Computed values

When CaLaBiZrO6 (R3, no. 146) is calculated with DFT-r2SCAN, the onset of strong absorption (10 per μm) is 4.354 eV, the reflectance at 589 nm is 14.62 %, the refractive index at 589 nm is 2.238, the extinction coefficient at 589 nm is 0.000, the refractive index at 193 nm is 2.442 and the extinction coefficient at 193 nm is 1.706.

When FePd3 (Pmmn) (spins up-down-up-down) is calculated with DFT-r2SCAN, the largest spin moment on one atom is 3.545 μB and the energy relative to the parallel start is 182.1 meV per Fe atom. As measured, FePd3 (Pm-3m) has an ordered moment of 2.86 μB (for Fe, ordered alloy, neutron diffraction).

We ran r²SCAN+D3(BJ) on CH4 (I-43m, no. 217) (at 1.5 GPa) and found that its lowest optical phonon at the zone centre (negative if imaginary) is 255.3 cm⁻¹.

When Co4In3Ni3 (P3m1, no. 156) is calculated with DFT-r2SCAN, the computed band gap is 0.0 eV.

When MgCu5S3Te3 (P3m1, no. 156) is calculated with PET-OMAD-S (machine-learned potential), the elastic constant C44 is 2.25 GPa, the Poisson's ratio (Hill average) is 0.468, the longitudinal speed of sound in a polycrystal is 3.688 km/s, the transverse speed of sound in a polycrystal is 0.911 km/s and the elastic Debye temperature is 112.2 K.

We ran r²SCAN+D3(BJ) on C20H10Br8O4 (P-1, no. 2) (remark: doubtful) and found that its electron effective mass is 2.16 electron masses.

We ran DFT-PBEsol on γ-MgH2 (+1.6% uniaxial strain along [010], other dimensions held) and found that its computed smallest direct gap is 3.610 eV.

We ran rev-vdW-DF2 on PdS2O5 (C2/c) (+1.2% biaxial strain in the (010) plane) and found that its volume is 15 Å³ per atom.

When CrMn2Br6 (C2/m, no. 12) is calculated with B1WC, the computed band gap is 2.2 eV.

We ran DFT-HSE06 on CaN6 (Fddd, no. 70) (-2.4% biaxial strain in the (100) plane) and found that its lattice constant a is 6.040 Å, its lattice constant b is 10.83 Å, its lattice constant c is 11.17 Å, its density is 2.256 g/cm³, its mean distance to the nearest neighbour is 1.360 Å and its shortest distance from Ca to its first shell of neighbours is 2.508 Å. In experiments on CaN6 (Fddd), a = 5.954, b = 11.036, c = 11.331 Å (single crystal, single-crystal X-ray diffraction, on the paper's own axes). In experiments on unstrained CaN6 (Fddd), the density is 2.2 g/cm³.

We ran DFT-PBEsol on ScHfRuIn (P4mm, no. 99) and found that its formation energy is -0.5 eV per atom.

We ran HSE12s+SOC on Pt4AgPdPb2 (I4/mmm, no. 139) and found that its volume is 17 Å³ per atom.

We ran DFT (LDA) on PPbF7 (P-1) (remark: doubtful) and found that its hole mass (harmonic mean over directions) is 3.152 m_e.

We ran DFT-r2SCAN on Ca2RhZnO6 (C2/m) (at 10 GPa) (remark: doubtful: two programs disagree under PBEsol) and found that its largest spin moment on one atom is 1.471 μB.

When HgCd4S3Se2 (Imm2) is calculated with Stillinger-Weber (force field), the shear modulus (Hill average) is 33.46 GPa, the Young's modulus (Hill average) is 84.46 GPa, the Poisson's ratio (Hill average) is 0.262, the longitudinal speed of sound in a polycrystal is 4.240 km/s, the transverse speed of sound in a polycrystal is 2.407 km/s and the elastic Debye temperature is 268.9 K.

We ran DFT-HSE06 on La4Al2O (I4/mmm, no. 139) and found that its lowest optical phonon at the zone centre (negative if imaginary) is 44.83 cm⁻¹.

We ran DFT (LDA) on Fe6CoAl (P4/mmm) and found that its volume is 11 Å³ per atom.

When MnPtS2 (R-3m, no. 166) is calculated with WC, the density of states within about 0.2 eV of the Fermi level is 0.406 states/eV per atom, the mean Fermi velocity is 4.304 10⁵ m/s, the spin polarisation near the Fermi level is 35.02 % and the largest spin moment on one atom is 1.808 μB.

We ran DFT-r2SCAN on MgGeN2 (R-3m) and found that its elastic Debye temperature is 844.1 K.

We ran OFR2 on Co7Sn (Fm-3m) and found that its formation energy is 0.1 eV per atom.

When Zr2Co3Ni (R-3m) is calculated with SevenNet-l3i5 (machine-learned potential), the bulk modulus is 176 GPa.

We ran PET-MAD-S 1.6 (machine-learned potential) on Zr6Co4AgAu (I4/mmm) (-0.5% uniaxial strain along [001]) and found that its volume is 17 Å³ per atom.

When Hf3CdHg2Ga6 (C2/m, no. 12) (at 6 GPa) is calculated with DFT-r2SCAN, the lattice constant a is 9.853 Å, the lattice constant b is 5.906 Å, the lattice constant c is 7.091 Å, the density is 11.83 g/cm³, the mean distance to the nearest neighbour is 2.859 Å and the shortest distance from Hg to its first shell of neighbours is 2.869 Å.

When Mg2Cd3Hg3Se2Te6 (P1, no. 1) is calculated with BEEF-vdW (remark: doubtful: it includes the strain energy of another functional's geometry), the formation energy is -0.4 eV per atom.